Q: What does r2SCAN give for the (202̄1) face of D019 MoRh₃ (space group P6₃/mmc)?
A: The work function is 4.89 eV.

Q: What does r²SCAN+U with independent particles and r²SCAN+U's gap, where absorption reaches 1 per μm give for Ga4V2O9 (space group P-3c1) (remark: 1.24 eV above the gap)?
A: The photon energy at which absorption reaches 1 per μm is 2.27 eV.

Q: What does r2SCAN give for Ag₂ZnGeTe₄ (space group I4̄)?
A: The bulk modulus is 46 GPa.

Q: What does r²SCAN+rVV10 give for the (110) face of HoSe₂ (space group P4/nmm)?
A: The work function is 4.43 eV.

Q: What does r2SCAN give for HfGe (space group Cmcm)?
A: The theoretical band gap is 0.00 eV.
In experiments on HfGe (Pnma), the band gap is 0 eV (metallic, no gap).

Q: What does r2SCAN give for the (213̄0) face of CaLaZn₁₀ (space group P6/mmm)?
A: The surface energy is 1.17 J/m².

Task: estimate the r²SCAN's bands fitted to HSE06's (with spin-orbit coupling) result for LiMg₂GaSe₄ (space group Pmn2₁) (temperature: 900, bands: hse06, carriers: holes, doping: 19).
Answer: band gap of the bands used, in HSE06 with spin-orbit coupling 3.37 eV

Q: What does r2SCAN give for LaCO (space group C2/m)?
A: The shear modulus is 27 GPa and the Young's modulus is 74 GPa.